First-principles data

Crystal	Space group	Method	Result	experimental value
Cl2MgO4	P21/c, no. 14	r2SCAN+rVV10	static relative permittivity 5	-
CdCl3Tl	Pnma, no. 62	r2SCAN+rVV10	mean atomic volume 26 Å3/atom	volume 26.44 Å³/atom (diffraction)
AlHO2	R3m, no. 160	r2SCAN+D4	mean atomic volume 8 Å3/atom	AlHO2 (Pnma): volume 7.38 Å³/atom (diffraction)
Pt2ScZn	Fm-3m, no. 225	DFT (r2SCAN)	heat of formation -1.0 eV atom⁻¹	-